TlMgSbBr6 [P-31c] by SCAN+rVV10 → calculated band gap 2.73 eV
cubic Ca3ZnO [Pm-3m], -2% biaxial strain in the (110) plane by AM05 → calculated band gap 0.00 eV
tetragonal HgZn4S3Se2 [I-4m2] by r²SCAN → calculated band gap 1.26 eV
Au2CoSn [F-43m] by PBEsol → calculated band gap 0.00 eV
rock-salt ScN, +1.5% biaxial strain in the (110) plane, other dimensions held by HSE12 → calculated band gap 1.22 eV; vs experiment: unstrained ScN (Fm-3m): band gap 0.9 eV
cubic MnGe [P2_13], +1.5% uniaxial strain along [001] by LDA → calculated band gap 0.00 eV; vs experiment: unstrained MnGe (P213): band gap 0 eV (a metal, no gap)
rhombohedral Ca4Se3 [R-3m], +0.5% biaxial strain in the (11-20) plane by PBEsol → calculated band gap 0.00 eV
tetragonal Ti3Ag2Al [P4/mmm] by LDA (VWN) → calculated band gap 0.00 eV
monoclinic TaPt2S3Se3 [Cm] by SG4 → calculated band gap 0.00 eV
rhombohedral Mo2SnC [R3m] by HSE06 → calculated band gap 0.00 eV
triclinic C8H7ClO2Ru [P-1] by HSE06+D3 → calculated band gap 4.08 eV
α-UCdO4, +4.5% biaxial strain in the (0001) plane by HSE06 → calculated band gap 3.53 eV
monoclinic B6As5Sb [Cm], +1% biaxial strain in the (001) plane by SCAN+rVV10 → calculated band gap 1.02 eV
tetragonal Rb2LaReN4 [I-4] by HSE12s → calculated band gap 2.91 eV
rhombohedral ordered Mg0.8Hg0.2Te [R-3m] by HSE06 → calculated band gap 0.00 eV
Ba2MnNbO6 [Fm-3m] by PBEsol (remark: not the ground state) → calculated band gap 0.00 eV
tetragonal LiAgCrO4 [I-4], +3.6% uniaxial strain along [001] by revTPSS → calculated band gap 1.55 eV
monoclinic Sn3HfSSe7 [Cm], +0.5% uniaxial strain along [010] by r2SCAN+rVV10 → calculated band gap 0.19 eV
trigonal NbNi2Rh3Al2 [P3m1], on the lattice of NbNi2Cu3Al2 by r²SCAN → calculated band gap 0.00 eV
monoclinic Ta3SBr7 [Cm], -1.5% uniaxial strain along [010] by r²SCAN → calculated band gap 0.84 eV
tetragonal TaCoGe2 [P4/nmm], on the lattice of HfCoGe2 by LDA → calculated band gap 0.00 eV
cubic BaNiO3 [Pm-3m] by MN15-L → calculated band gap 0.00 eV
orthorhombic Ta3ZnN [Cmcm] by r2SCAN+SOC → calculated band gap 0.00 eV
orthorhombic Fe3Al2Si4 [Cmcm] by LDA → calculated band gap 0.00 eV
triclinic C6H14P4O4Te2 [P-1] by HSE06+D3(BJ) → calculated band gap 1.11 eV
C14H18Br2At2N2 [P-1], +1.5% uniaxial strain along [100] by B1WC → calculated band gap 3.44 eV
trigonal WHfS2Te2 [P-3m1] by LDA → calculated band gap 0.00 eV
tetragonal Ba3In2O6 [I4/mmm], -1.6% biaxial strain in the (001) plane by WC → calculated band gap 0.96 eV; vs experiment: unstrained Ba3In2O6 (tetragonal, I4/mmm): band gap 2.8 eV (powder)
orthorhombic CrSCl [Pmmn] by GW (G₀W₀@HSE06) (remark: doubtful) → calculated band gap 2.73 eV
Na3VTe4 [P-43m], on the lattice of Ag3VTe4 by HSE06 → calculated band gap 1.56 eV
CaLaN [P4/nmm], on the lattice of BaLaN by HSE06 → calculated band gap 0.00 eV
monoclinic PtGe6S2Se5 [C2/m] by WC → calculated band gap 0.00 eV